First-principles data

BiIn2Ni6Sb (space group #187), neutral C interstitial defect, 30-atom cell / mBEEF / density of states within about 0.4 eV of the Fermi level: 0.532 states/eV per atom
La2Pd4Ge3As (space group P4mm), neutral Ge vacancy (site 3 of 3), 30-atom cell / r2SCAN / density of states within about 0.4 eV of the Fermi level: 0.555 states/eV per atom
Sr3TiO5 (space group I4/mcm), V substituting for Ti, 1 in 4 / HSE06 / lattice constant a: 6.906 Å / lattice constant c: 11.42 Å / mean distance from the doped site to its 4 nearest neighbours: 1.771 Å / change in volume per atom: -0.332 %
SnNbTa (space group #107), (100)-oriented surface, 7.0 Å film / HISS+SOC / work function: 3.92 eV
Cu3AgCa2P4 (space group #115), Sb at the P position (site 3 of 3), 25% Sb / LDA / density of states within about 0.4 eV of the Fermi level: 0.340 states/eV per atom
AlRu4Ti3 (space group #47) / MACE-MPA-0 (machine-learned potential) / volume: 14.3 Å³ per atom
Fe4Co3Ni (space group R-3m), neutral Ni vacancy, 32-atom cell, from the pure elements / PBEsol / defect formation energy: 1.33 eV
Al9Fe2Ba (space group #191), neutral Al-on-Fe antisite defect, 24-atom cell, from the pure elements / PET-OMat-S (machine-learned potential) / defect formation energy: 1.77 eV
Sc4CN (space group C2/m), (010) surface, 8.1 Å film / PBEsol / work function: 3.07 eV
HfMnO4 (space group P2/c), (010) surface, 15.4 Å film / HSE06 (remark: not the ground state) / mean distance to the nearest neighbour: 1.879 Å / distance between the film's outermost nuclei: 14.61 Å / shortest distance between two atoms: 1.797 Å
monoclinic Ga2S3, Se at the Ga position (site 2 of 2), 25% Se / vdW-DF2 / calculated widest gap near the Fermi level: 1.558 eV / calculated gap between filled and empty levels: 0.000 eV [experiment: undoped Ga2S3 (monoclinic, Cc): band gap = 3.05 eV (single crystal, 300 K, thermoreflectance)]
RbCsGeCl3Br (space group #38) / PBEsol (remark: doubtful: the cell and its end members may not have kept one structure) / energy of mixing from Cs2GeCl3Br and Rb2GeCl3Br in the I4mm structure: 1.494 meV/atom
ZnSnSeTe, two-dimensional crystal / PBEsol / calculated widest gap near the Fermi level: 1.363 eV / calculated gap between filled and empty levels: 1.363 eV
InPdPtLa (space group #160), Ag at the In position, 1 in 8 / r2SCAN / substitution energy: 0.93 eV
In2CuAgTe4 (space group #121), (100)-oriented surface, 6.3 Å film / LDA / electron affinity: 4.46 eV
Pd4LaSe2 (space group #136), Cl at the Se position, 1 in 8 / r2SCAN / lattice constant a: 7.845 Å / lattice constant c: 4.221 Å / mean distance from the doped site to its 6 nearest neighbours: 2.900 Å / change in volume per atom: 1.470 %
Al3IrTa2 (space group #194), neutral Ir-on-Ta antisite defect, 36-atom cell, from the pure elements / r2SCAN+SOC (remark: doubtful: it includes the strain energy of another functional's geometry) / defect formation energy: 0.31 eV
InScN2 (space group #156), (11-20)-oriented surface, 7.1 Å film / HSE06 / electron affinity: 3.00 eV
Rb2MnCl5Br (space group I4mm), neutral Cl-on-Br antisite, 36-atom cell / DD-RSH-CAM / calculated gap between filled and empty levels: 2.155 eV / net spin moment of the cell: 12 μB / largest spin moment on one atom: 3.912 μB
MgBaTe2O7 (space group #40), Se at the O position (site 1 of 5), 1 in 28 / evGW0@r2SCAN / calculated widest gap near the Fermi level: 4.242 eV / calculated gap between filled and empty levels: 4.242 eV
L12 Ni3Fe / r2SCAN / bulk modulus: 210 GPa
EuCaGeAs2 (space group #8) / HSE06 / largest spin moment on one atom: 6.705 μB
Ti3In (space group Fm-3m), neutral Ti-on-In antisite, 32-atom cell / BEEF-vdW (remark: doubtful) / density of states within about 0.4 eV of the Fermi level: 1.365 states/eV per atom / spin polarisation near the Fermi level: -9.80 % / net spin moment of the cell: 17.47 μB / largest spin moment on one atom: 1.221 μB
Ga3In3SSe5, Pb at the Ga position (next to 1 In, 2 S and 1 Se) in a sheet, 1 in 9 / r2SCAN / substitution energy: 1.37 eV